We ran DFT-PBE on cesium iridium sulfide (CsIrS2) (P-3m1) and found that its density is 6.99 g/cm³, its energy above competing phases is 16 meV/atom and its cohesive energy is 4.17 eV/atom.
We ran r2SCAN+rVV10 on BiI<sub>2</sub>Cl (Immm, No. 71) and found that its hole mass in the heaviest direction is 1.41 mₑ, its holes' distance to the next band at their edge is 0.78 eV, its electrons' least distance to the next band, among the states near their edge is 1.69 eV and its holes' least distance to the next band, among the states near their edge is 0.25 eV.
When NaSnAs (P63mc) is measured, the band gap is 0.65 eV (powder, diffuse reflectance). We ran DFT-r2SCAN on NaSnAs (P6<sub>3</sub>mc, No. 186) and found that its calculated band gap is 0.5 eV.
When WCoP (P4/nmm, No. 129) is calculated with DFT-r2SCAN, the volume is 12 Å³/atom.